Calculated properties

Sn2Si5C2Ge5 (space group R3m), uniaxial strain ε = +1% along [0001] / GFN1-xTB (tight binding) / density of states within about 0.4 eV of the Fermi level 0.157 states/eV per atom
Au3Be4Mg (space group R3) / DFT (r2SCAN) / volume 13.1 Å³ per atom
GaB6As5Sb2 (space group R3m) / PET-MAD-S 1.6 (machine-learned potential) / shear modulus (Hill average) 85.58 GPa / Young's modulus (Hill average) 204.0 GPa / elastic constant C11 231.9 GPa / elastic constant C12 49.13 GPa / elastic constant C13 41.21 GPa / elastic constant C33 268.4 GPa
rhombohedral MoS2, under an applied pressure of 1 GPa / HSE06@PBE / calculated smallest direct gap 2.459 eV
VTaSe5 (space group I4mm), constrained to the TaNbSe5 lattice / RPBE / density of states within about 0.2 eV of the Fermi level 0.565 states/eV per atom / spin polarisation near the Fermi level 47.93 % / largest spin moment on one atom 1.060 μB
C15 Zn2Zr, uniaxial strain ε = -1% along [001] / DFT (PBEsol) / density 7.720 g/cm³ / mean distance to the nearest neighbour 2.703 Å / shortest distance from Zr to its first shell of neighbours 2.989 Å / longest distance from Zr to its first shell of neighbours 3.142 Å [measured: unstrained Zn2Zr (cubic, Fd-3m): density = 7.16 g/cm³]
MnPdO2 (space group P4/mmm) / DFT (PBE) / lattice constant a 3.144 Å / lattice constant c 4.570 Å / density 7.107 g/cm³ / mean distance to the nearest neighbour 2.223 Å
CrSe2 (space group P63/mmc), +1% biaxial strain in the (0001) plane / r2SCAN+rVV10 / energy relative to the unstrained cell 2.454 meV/atom / mean in-plane stress, positive in tension 2.077 GPa
GaAl3O6 (space group R3), on the lattice of ScAl3O6 / DFT (PBEsol) / hole mass (harmonic mean over directions) 1.819 m_e
Al2GaScN4 (space group P-42m) / DFT (PBEsol) / lattice constant a 4.511 Å / lattice constant c 4.563 Å / density 4.017 g/cm³ / mean distance to the nearest neighbour 1.938 Å
Nb2Ta2AsP3 (space group C2), uniaxial strain ε = -1% along [100] / DFT (PBE) / volume 16.3 Å³ per atom
TaRbCs2O8 (space group I-42m), (001)-plane biaxial strain: +3% / SevenNet-0 (machine-learned potential) / volume 20.0 Å³ per atom
AlGa2InSb2As2 (space group Cm), under an applied pressure of 0.5 GPa / PET-MAD-S 1.6 (machine-learned potential) / volume 27.1 Å³ per atom
ordered Ga0.75Al0.25N (space group P3m1), +2% strain along [0001], no Poisson relaxation / GW (G0W0@PBE) / calculated smallest direct gap 3.092 eV [measured: Ga0.75Al0.25N (alloy, P63mc): band gap = 3.95 eV (film, 106 nm, 300 K, spectroscopic ellipsometry)]
Hf3Se4Te2 (space group P3m1) / optB88-vdW / volume 27.5 Å³ per atom
InScY2N4 (space group P2/m) / PET-OMat-S (machine-learned potential) (remark: without LO-TO splitting) / top optical phonon 560 cm⁻¹
Al4PAs3 (space group Pmm2) / PET-MAD-S 1.6+D3(BJ) (machine-learned potential) / lowest optical phonon at the zone centre (negative if imaginary) 88.80 cm⁻¹
NbCr2TiO8 (space group Cmmm) / DFT (PBEsol) / density of states within about 0.4 eV of the Fermi level 0.274 states/eV per atom / spin polarisation near the Fermi level 98.45 % / largest spin moment on one atom 1.968 μB
Sn2GeSi (space group R3m) / DFT-LDA / density of states within about 0.2 eV of the Fermi level 0.190 states/eV per atom / mean Fermi velocity 4.749 10⁵ m/s
CuO (space group P6_3mc) / DFT (PBE) (remark: without LO-TO splitting) / top optical phonon 478 cm⁻¹ [measured: CuO (monoclinic (tenorite), C2/c): highest zone-centre phonon = 625 cm⁻¹ (powder, 300 K, Raman spectroscopy)]
HfZnF6 (space group Fm-3m) / DFT (r2SCAN) / calculated smallest direct gap 7.483 eV
SnPbBa2O6 (space group P4/mmm), uniaxial strain ε = -1% along [110] / DFT (r2SCAN) / mean transverse strain 0.229 %
Sn3Sb2 (space group Pn-3m) / DFT (PBE) (remark: doubtful: the k-mesh, or the interpolation on it, may be too coarse) / density of states within about 0.2 eV of the Fermi level 0.312 states/eV per atom
Na2Mn3SbO8 (space group P31c) / PBE+U / largest spin moment on one atom 3.900 μB
CO2 (space group P3_221), under an applied pressure of 4 GPa / PBE0@PBE / calculated smallest direct gap 9.671 eV
SnSi2O6 (space group C2), constrained to the TiSi2O6 lattice / DFT (PBE) / hole mass (harmonic mean over directions) 2.885 m_e
ZnSnPCl, isolated sheet / HSE03 / calculated smallest direct gap 0.859 eV
CsAu3S2 (space group P-3m1) / WC / hole mass (harmonic mean over directions) 0.552 m_e
Hf2BiNaO6 (space group P4mm) / DFT (PBE) (remark: without LO-TO splitting) / top optical phonon 789 cm⁻¹
Hg2PI (space group P3m1), on the lattice of Cd2PI / DFT-LDA / density of states within about 0.2 eV of the Fermi level 0.077 states/eV per atom
AlAgSSe (space group R3m) / DFT-LDA / lattice constant a 4.003 Å / lattice constant c 19.22 Å / density 4.594 g/cm³ / mean distance to the nearest neighbour 2.299 Å
Zn2Cd3S3Se2 (space group Cm) / Stillinger-Weber (force field) (remark: without LO-TO splitting) / top optical phonon 440 cm⁻¹